DFT results

Calculations on monoclinic InZnAgTe3 (space group Cm, no. 8) with MACE-MPA-0 (machine-learned potential) yield a wavenumber of the lowest-lying optical phonon at the Brillouin zone centre (negative if imaginary) of 33.07 cm⁻¹.

With DFT (PBEsol), we obtain for Rb2MnF4 (space group Fmmm) an atomic volume of 17.6 Å^3/atom.

With vdW-DF, we obtain for monoclinic VNbSe4 (space group Pm, no. 6) an atomic volume of 24.6 Å^3/atom.

Experiment gives C14H16Cl2N2O6 (P-1) at ambient pressure a volume of 9.91 Å³/atom (180 K, diffraction). Calculations on C14H16Cl2N2O6 (space group P-1) (at 1.5 GPa) with HSE06+D3 yield an atomic volume of 8.9 Å^3/atom.

Calculations on tetragonal AlGa6La (space group P4/mmm, no. 123) with PET-OMat-S (machine-learned potential) yield a GH of 13.96 GPa, a VRH-averaged elastic modulus E of 38.86 GPa, a C11 of 70.10 GPa, a C12 of 68.13 GPa, a C13 of 37.51 GPa and a C33 of 110.2 GPa.

Calculations on monoclinic Nb2FeS6 (space group Cc, no. 9) with r2SCAN+D3(BJ) yield an atomic volume of 18.4 Å^3/atom.

Calculations on monoclinic Ru7Al (space group P2/m, no. 10) (on the lattice of AlCu7) with r2SCAN meta-GGA yield a N(E) within ~0.2 eV of EF of 0.836 states/eV per atom.

Calculations on orthorhombic Cd8SeTe7 (space group Fmm2, no. 42) with PBEsol+D3 (remark: doubtful: it includes the strain energy of another functional's geometry) yield a heat of formation of -0.28 eV atom⁻¹.

With DFT (PBEsol), we obtain for tetragonal Mo4WNb5 (space group P4/mmm, no. 123) an a-axis lattice constant of 3.197 angstrom, a cell length c of 15.99 angstrom, a D_calc of 10.49 g/cm³ and a mean nearest-neighbour distance of 2.767 angstrom.

With DFT (PBEsol), we obtain for Cs4Rb4ZnHgBi4 (space group C2/m) (at 1 GPa) an electron effective mass m* of 0.23 m0.

Calculations on tetragonal Pt5W (space group P4/mmm, no. 123) (at 15 GPa) with MACE-MPA-0 (machine-learned potential) yield an atomic volume of 14.9 Å^3/atom.

Calculations on rhombohedral AlB6N7 (space group R3, no. 146) with HSE06 hybrid DFT yield an a-axis lattice constant of 6.726 angstrom, a cell length c of 10.25 angstrom, a D_calc of 2.354 g/cm³ and a mean nearest-neighbour distance of 1.455 angstrom.

Calculations on tetragonal SnCs2F4I2 (space group I4/mmm, no. 139) with PET-MAD-S 1.6+D3(BJ) (machine-learned potential) yield a heat of formation of -2.40 eV atom⁻¹.

Calculations on TaSn4S6Se4 (space group P3m1) with r2SCAN+rVV10 yield an a-axis lattice constant of 3.669 angstrom, a cell length c of 30.36 angstrom, a D_calc of 5.462 g/cm³ and a mean nearest-neighbour distance of 2.598 angstrom.

Calculations on orthorhombic Zr3HfO8 (space group C222, no. 21) with LAK (remark: doubtful) yield an orientationally averaged effective hole mass (harmonic average) of 1.996 m0.

With SCAN+rVV10, we obtain for orthorhombic TiCu2Se2Te (space group Imm2, no. 44) (+3% biaxial strain in the (001) plane) a calculated minimum direct band gap of 0.749 eV.

Calculations on tetragonal Pb2NiGd (space group P4/nmm, no. 129) with PET-OMat-S (machine-learned potential) yield an atomic volume of 24.1 Å^3/atom.

With HSEsol, we obtain for tetragonal Ir2Ru4Nb3Hf3 (space group P4/mmm, no. 123) a calculated VBM–CBM gap of 0.00 eV.

With HSE06 hybrid DFT, we obtain for rhombohedral KCN (space group R3m, no. 160) an atomic volume of 20.1 Å^3/atom.

With r2SCAN meta-GGA, we obtain for tetragonal Sc5PSe4 (space group I4/m, no. 87) (at 8 GPa) a (V − V0)/V0 of -7.616 %.

With DFT (PBEsol), we obtain for rhombohedral LiPtSr2 (space group R3m, no. 160) (on the lattice of Sr2PtZn) a calculated VBM–CBM gap of 0.00 eV.

Calculations on tetragonal MoV2Ge2 (space group P4/mbm, no. 127) with vdW-DF3-opt1 yield a calculated VBM–CBM gap of 0.00 eV.

Calculations on cubic InFeRuNb (space group F-43m, no. 216) (-1.5% biaxial strain in the (001) plane) with PBEsol+SOC yield a N(E) within ~0.2 eV of EF of 0.265 states/eV per atom and a ⟨vF⟩ of 2.088 10⁵ m/s.

With HSE06 hybrid DFT, we obtain for monoclinic GaAlRu4La4 (space group C2, no. 5) (+2.4% biaxial strain in the (100) plane, other dimensions held) a calculated VBM–CBM gap of 0.00 eV.

With DFT-LDA, we obtain for C18H12 (space group C2/c) an electron effective mass m* of 1.33 m0.

With mBEEF, we obtain for hexagonal Cu6TiY2 (space group P6/mmm, no. 191) a N(E) within ~0.2 eV of EF of 0.754 states/eV per atom.

Calculations on Nb4Mo3Ni2 (space group P-3m1) (-2.25% uniaxial strain along [1-100], other dimensions held) with r2SCAN meta-GGA yield a N(E) within ~0.2 eV of EF of 1.002 states/eV per atom, a strain energy per atom of 7.863 meV per atom and an axial stress under uniaxial loading (tensile positive) of -7.517 GPa.

With r2SCAN+D3(BJ), we obtain for monoclinic WSeS (space group C2/m, no. 12) a total energy minus that of the C2/m configuration in which 65% of pairs are unlike of 10.25 meV per atom.

Calculations on orthorhombic SnCuAg2Te4 (space group Aem2, no. 39) with r2SCAN meta-GGA yield a heat of formation of -0.15 eV atom⁻¹.

With DFT (PBEsol), we obtain for monoclinic Ni5PtCoFe3 (space group Pm, no. 6) a N(E) within ~0.2 eV of EF of 0.829 states/eV per atom, a spin polarisation near the Fermi level of -57.96 % and a maximum atom-resolved spin moment of 2.742 μ_B.

Calculations on Cu2BiAlSe4 (space group I-42m) with r2SCAN meta-GGA yield an atomic volume of 24.5 Å^3/atom.

With DFT-LDA, we obtain for cubic Co4RuMo (space group F-43m, no. 216) (remark: doubtful) an atomic volume of 11.1 Å^3/atom.